Computed values

Q: What does vdW-DF2 give for BeHg3S4 [I-42m]?
A: The atomic volume is 25.0 Å^3/atom.

Task: estimate the Stillinger-Weber (force field) result for Hg4Se2Te5Zn3 [No. 160].
Answer: atomic volume 29.6 Å^3/atom

Q: What does CHGNet 0.3.0 (machine-learned potential) give for Ge2Pt2Y [No. 129] (at 9 GPa)?
A: The atomic volume is 17.6 Å^3/atom.

Task: estimate the SG4 result for Ir7Ni [No. 139].
Answer: atomic volume 13.7 Å^3/atom

Experimentally, C10H6N2O4 (P-1) at ambient pressure has a volume of 10.78 Å³/atom (diffraction).
Task: estimate the HSE06+D3(BJ) result for C10H6N2O4 [P-1] (at 4.5 GPa) (remark: doubtful: the cell isn't fully relaxed).
Answer: atomic volume 8.4 Å^3/atom

Task: estimate the DFT (PBEsol) result for Mn2SeTe [No. 156] (remark: not the ground state).
Answer: atomic volume 27.4 Å^3/atom

Q: What does PET-OMat-S (machine-learned potential) give for NiP2U [No. 129] (+1% biaxial strain in the (001) plane)?
A: The atomic volume is 16.0 Å^3/atom.

Task: estimate the SevenNet-0 (machine-learned potential) result for Sc2SeSi [No. 166].
Answer: atomic volume 20.8 Å^3/atom

Task: estimate the DFT (r2SCAN) result for Bi2P2ScTi3 [No. 156] (P3m1 order with 26% unlike pairs).
Answer: atomic volume 19.7 Å^3/atom

Task: estimate the MS2 result for AlGeHSr [No. 156].
Answer: atomic volume 19.4 Å^3/atom

Task: estimate the DFT (r2SCAN) result for Co6FeW [No. 123] (remark: not the ground state; doubtful).
Answer: atomic volume 11.1 Å^3/atom

Task: estimate the DFT (PBEsol) result for Ti4AlGeC2 [P-6m2].
Answer: atomic volume 13.3 Å^3/atom

Q: What does DFT-LDA give for GeSnTe2 [No. 123]?
A: The atomic volume is 27.9 Å^3/atom.

Q: What does rVV10 give for C18H4F4N4Se4 [P-1]?
A: The atomic volume is 12.6 Å^3/atom.

Task: estimate the DFT (PBEsol) result for Cd5S3Se3Zn [No. 156].
Answer: atomic volume 25.5 Å^3/atom

Q: What does PET-OMat-S (machine-learned potential) give for CdPd2Pt [No. 123]?
A: The atomic volume is 16.4 Å^3/atom.

Task: estimate the DFT (PBEsol) result for Fe3Pb [No. 194].
Answer: atomic volume 14.3 Å^3/atom

Q: What does DFT (r2SCAN) give for AlGeSc [No. 63]?
A: The atomic volume is 17.9 Å^3/atom.

Q: What does HISS give for Al2C2CrTa3 [No. 156] (+2% biaxial strain in the (0001) plane)?
A: The atomic volume is 13.5 Å^3/atom.

Q: What does DFT (r2SCAN) give for GaGePt6 [No. 121] (+1.6% biaxial strain in the (001) plane)?
A: The atomic volume is 15.3 Å^3/atom.

Task: estimate the DFT (r2SCAN) result for CoV3 [No. 223] (+2% uniaxial strain along [110]).
Answer: atomic volume 12.4 Å^3/atom

Task: estimate the DFT (r2SCAN) result for Mo12NbTa [No. 148] (+1.5% biaxial strain in the (0001) plane).
Answer: atomic volume 16.2 Å^3/atom

Experimentally, C16H4Cl4N4 (P-1) at ambient pressure has a volume of 12.89 Å³/atom (296 K, diffraction).
Q: What does r2SCAN+D3(BJ) give for C16H4Cl4N4 [No. 2] (at 2 GPa)?
A: The atomic volume is 11.2 Å^3/atom.

Task: estimate the vdW-DF-cx result for Ca5MgSe6 [No. 189].
Answer: atomic volume 30.5 Å^3/atom